Mo2Ag2Cu in I4mm
functional: PBE
volume: 15.6 Å³ per atom

zinc-blende AlP in F4̄3m, No. 216
functional: PBEsol
volume: 20.5 Å³ per atom

cubic ZrPbO₃
functional: PBEsol
volume: 14.2 Å³ per atom
observed: ZrPbO3 (Pbam): volume 14.25 Å³/atom (300 K, diffraction)

As2Te3 in C2/m, +1.6% uniaxial strain along [100]
functional: PBEsol+D3
volume: 27.7 Å³ per atom
observed: unstrained As2Te3 (C2/m): volume 28.47 Å³/atom (diffraction)